Computed values

Task: estimate the LDA result for tetragonal CaCl₄Ge (P4/nmm).
Answer: calculated minimum direct band gap 3.102 eV

Task: estimate the r²SCAN result for monoclinic O₁₀Ta₃V (Pm) (at 15 GPa) (remark: doubtful).
Answer: electron band mass 1.97 m_e

Task: estimate the PBE+D3(BJ) result for monoclinic MoSe₆Te₂W₃ (Pm) ((001) biaxial strain, ε = -1.6%).
Answer: unit cell dimension a 5.673 angstrom, lattice parameter b 3.280 angstrom, lattice constant c 13.21 angstrom, crystallographic density Dx 9.302 g/cc, avg. NN distance rNN 2.556 angstrom and smallest first-neighbour distance of selenium 2.523 angstrom

Q: What does r²SCAN give for NbCd (Pmma) (+1% biaxial strain in the (001) plane)?
A: The maximum distance from Cd to its first-shell neighbors is 3.144 angstrom and the strain perpendicular to the (001) plane is -0.781 %.

Q: What does MACE-MPA-0 (machine-learned potential) give for tetragonal CuMo₉PtTi (P4mm)?
A: The E_form is 0.11 eV per atom.

Task: estimate the LDA result for A15 AuTa₃ (Pm3̄n) ((001) in-plane biaxial strain of +1.5%, no out-of-plane cell relaxation).
Answer: DOS near EF (about ±0.2 eV) 1.388 states/eV per atom, ΔE vs. the undeformed cell 13.55 meV/atom and mean biaxial stress (tension positive) 8.110 GPa

Q: What does PBE give for hexagonal potassium selenide (P6₃/mmc) (at 0.5 GPa)?
A: The mean atomic volume is 31.9 Å3/atom.
Experiment gives K2Se (Fm-3m) at ambient pressure a volume of 37.69 Å³/atom (diffraction).

Q: What does PBE give for tetragonal AgGe₂Y₂ (P4/mbm) ((100) in-plane biaxial strain of +2%, no out-of-plane cell relaxation) (remark: doubtful: the average over energy may be far from the value at the Fermi level itself, and can even change the other way)?
A: The DOS near EF (about ±0.2 eV) is 0.513 states/eV per atom.

Q: What does PBEsol give for CoRu2Ni (Cm)?
A: The DOS near EF (about ±0.2 eV) is 1.297 states/eV per atom, the average band velocity magnitude at EF is 3.115 10⁵ m/s, the spin polarization near the Fermi level is -17.17 % and the largest atomic spin magnetic moment is 0.950 Bohr magnetons.

Q: What does LDA give for a two-dimensional structure of SbScSeTe₂ (uniaxially strained by +1% along a shortest lattice vector) (remark: doubtful: the k-points may have missed a band edge, or a crossing of bands)?
A: The ionization energy is 6.05 eV.

Task: estimate the PBE+U result for O3-NaCoO2 (R-3m).
Answer: mean atomic volume 9.7 Å3/atom

Task: estimate the PBE+U result for monoclinic Ba₄CoMnO₆ (Cc).
Answer: net spin moment 0.17 μB/atom

Q: What does GFN1-xTB (tight binding) give for zinc-blende GeSi?
A: The mean atomic volume is 23.1 Å3/atom.

Q: What does LDA give for hexagonal CoCu (P6̄m2)?
A: The mean atomic volume is 10.5 Å3/atom.

Task: estimate the CHGNet 0.3.0 (machine-learned potential) result for wolframite indium tantalate (P2/c).
Answer: lowest Γ-point phonon frequency excluding acoustic modes (imaginary reported as negative) 93.20 cm⁻¹

Q: What does PBE give for 2H-gold?
A: The mean atomic volume is 18.0 Å3/atom.
In experiments on it, the volume is 17.77 Å³/atom (diffraction).

Q: What does GFN1-xTB (tight binding) give for monoclinic Ga₃InO₆ (Cm) (uniaxial [100] strain of -3%)?
A: The ΔE vs. the undeformed cell is 4.155 meV/atom and the uniaxial stress (+ tensile, − compressive) is -3.708 GPa.

Task: estimate the SevenNet-l3i5 (machine-learned potential) result for orthorhombic NbO₄Ta (Cmmm).
Answer: B0 221 GPa

Q: What does r²SCAN give for cubic InLi (Pm3̄m)?
A: The E_form is -0.36 eV per atom.

Task: estimate the HSE06@PBE result for γ-tungsten(VI) oxide.
Answer: calculated electronic band gap 3.35 eV
Measurements on it find a band gap of 2.8 eV (n-type).

Task: estimate the PBEsol result for Sn2SiC (Cm).
Answer: E_form 0.54 eV per atom

Q: What does PBEsol give for tetragonal cesium orthovanadate (I4̄2m)?
A: The crystallographic density Dx is 4.304 g/cc, the avg. NN distance rNN is 2.163 angstrom, the unit cell dimension a is 5.996 angstrom, the lattice constant c is 11.03 angstrom and the mean distance d_avg of the 4 nearest atoms from the Cs site is 2.899 angstrom.

Q: What does PW91 give for Co2AlSi2 (P-3m1)?
A: The calculated electronic band gap is 0.00 eV.

Q: What does PET-MAD-S 1.6 (machine-learned potential) give for tetragonal Br₆K₂Pb (P4/mnc) (remark: without LO-TO splitting)?
A: The top zone-centre optical mode is 175 cm⁻¹.